{"formula": "ZrCoC (10-10)", "sg": "#189", "case": "film 15.4 angstroms in thickness", "xc": "r²SCAN", "electronic DOS in a window of about ±0.2 eV centered on the Fermi energy [states/eV per atom]": 0.236, "electron spin polarization in an energy window around EF [%]": -9.30, "largest single-site spin moment (m_max) [μ_B]": 1.587}
{"formula": "RbCo2Se2", "sg": "#139", "experimental value": "ordered moment = 0.59 μB (single crystal, for Co, SQUID-VSM magnetisation)", "xc": "GGA-PBEsol", "electronic DOS in a window of about ±0.2 eV centered on the Fermi energy [states/eV per atom]": 0.811, "electron spin polarization in an energy window around EF [%]": 34.36, "largest single-site spin moment (m_max) [μ_B]": 0.791}
{"formula": "BaNi2Ga2", "sg": "#139", "xc": "GGA-PBEsol", "electronic DOS in a window of about ±0.2 eV centered on the Fermi energy [states/eV per atom]": 0.640, "shear modulus (VRH average) [GPa]": 18.94, "polycrystalline Young's modulus (Hill) [GPa]": 51.87, "C11 [GPa]": 98.37, "C12 [GPa]": 47.41, "C13 [GPa]": 55.08}
{"formula": "Sc4NiCu3", "sg": "#123", "xc": "r²SCAN", "electronic DOS in a window of about ±0.2 eV centered on the Fermi energy [states/eV per atom]": 0.681}